Bi4Au3AgSr4 (Cm) by TASK -> electronic density of states near the Fermi level (within about 0.4 eV) 0.046 states/eV per atom
Ga4In3P6As (R3m), (0001) biaxial strain, ε = +1.5% by HSE06 (remark: without LO-TO splitting) -> ω_max(Γ) 381 cm-1
Cu2IrTi (P4/mmm) by SCAN -> mean atomic volume 12.9 Å³/atom
GaTa2C MAX phase, (0001) biaxial strain, ε = +2.4% by SevenNet-l3i5 (machine-learned potential) (remark: without LO-TO splitting) -> ω_max(Γ) 565 cm-1
Hg2Cd3SeTe4 (R3m) by SevenNet-0 (machine-learned potential) -> formation energy from the elements -0.38 eV/atom
MgZn3Se4 (P-43m), on the lattice of MgZn3S4 by r²SCAN -> average nearest-neighbor distance ⟨d_NN⟩ 2.355 Å, ⟨d_NN⟩ (Se site, 4-fold coordination) 2.364 Å
NbAgNi4 (F-43m) by r²SCAN -> largest normal-mode wavenumber at the simulation cell's Brillouin-zone center 400.0 cm-1, Poisson's ratio (Voigt–Reuss–Hill average) 0.300, longitudinal sound speed in the polycrystalline material 5.986 km s⁻¹, polycrystalline transverse sound velocity 3.201 km s⁻¹, Debye temperature from elastic constants 459.6 K
NbW (Amm2) by r²SCAN -> λ_e-ph 0.303, 300 K electron mean free path 12.73 nm
In3AlN2PAs (P1), -1% [001] uniaxial strain by HSE06 -> maximum distance from In to its first-shell neighbors 2.212 Å, mean strain normal to the load axis 0.283 %
Al4RhNiPt2Ir4 (I4mm) by PBEsol -> electronic density of states near the Fermi level (within about 0.4 eV) 0.864 states/eV per atom, Hill shear modulus 93.56 GPa, E_VRH 249.0 GPa, ΔH_mix relative to Ir2PtNiAl2 (P4mm) and Ir2PtRhAl2 (P4mm) 16.35 meV/atom, Poisson's ratio (Voigt–Reuss–Hill average) 0.331, longitudinal sound speed in the polycrystalline material 5.034 km s⁻¹
MgBaAsH (P4/nmm) by PET-MAD-S 1.6 (machine-learned potential) -> bulk modulus B_0 38 GPa
Nb2WC2 (R3m) by r²SCAN -> electronic density of states near the Fermi level (within about 0.2 eV) 0.491 states/eV per atom, intraband plasma frequency ω_p (isotropic average) 6.005 eV, basal-plane Drude plasma energy ħω_p 5.602 eV, intraband plasma frequency ω_p (E ∥ c) 6.740 eV, direction-averaged ρλ 8.467 10⁻¹⁶ Ω m², ab-plane ρ × λ 9.318 10⁻¹⁶ Ω m²
GaAl4N2P3 (I-4m2), +1.6% biaxial strain in the (001) plane, other dimensions held by PET-OMat-S (machine-learned potential) -> strain energy per atom 6.164 meV/atom, average in-plane normal stress (+ tensile, − compressive) 3.737 GPa
Ca3SiO (Imma), (001) biaxial strain, ε = -1% by r2SCAN+D3(BJ) -> mean atomic volume 20.1 Å³/atom [expt.: unstrained Ca3SiO (Pnma): volume = 20.98 Å³/atom (diffraction)]
AuAgTe2 (C2/m) by vdW-DF -> lowest optical phonon frequency at Γ (imaginary shown as negative) 47.53 cm-1
Ca2RhAgGa (Imm2), on the lattice of Ca2RhCuGa by HSE06 -> lowest optical phonon frequency at Γ (imaginary shown as negative) 90.25 cm-1
Ga6PtRhLa2 (Amm2) by r²SCAN -> theoretical energy band gap 0.00 eV
thallium(I) hexafluoroantimonate (R-3m), +1.5% [1-100]/[11-20] shear strain by r²SCAN -> average nearest-neighbor distance ⟨d_NN⟩ 2.035 Å, shortest Tl–neighbor distance in the first coordination shell 2.989 Å, maximum distance from Tl to its first-shell neighbors 3.145 Å
Al3Ni2Nb (P4/mmm) by PBEsol -> formation energy from the elements -0.56 eV/atom
Mg2BaO3 (Immm), external pressure of 2 GPa by PBEsol (remark: without LO-TO splitting) -> ω_max(Γ) 533 cm-1
Zn3Hg2S4Se (I-4m2) by PBEsol -> m_h* (harmonic average over directions) 0.153 m0
VNbO5 (P4/nmm) by HSE06 -> lattice parameter along the a axis 6.736 Å, unit-cell parameter c 4.153 Å, calculated density 3.944 g cm⁻³, average nearest-neighbor distance ⟨d_NN⟩ 1.706 Å, shortest Nb–neighbor distance in the first coordination shell 1.741 Å, maximum distance from Nb to its first-shell neighbors 1.988 Å
GaInAs2 (P3m1) by PET-OMAD-S (machine-learned potential) -> formation energy from the elements -0.22 eV/atom
V2NbC2 (R-3m) by PET-OMAD-S (machine-learned potential) -> Hill shear modulus 110.2 GPa, E_VRH 285.3 GPa, elastic constant C11 420.8 GPa, elastic constant C12 119.8 GPa, elastic constant C13 147.9 GPa, elastic constant C33 402.3 GPa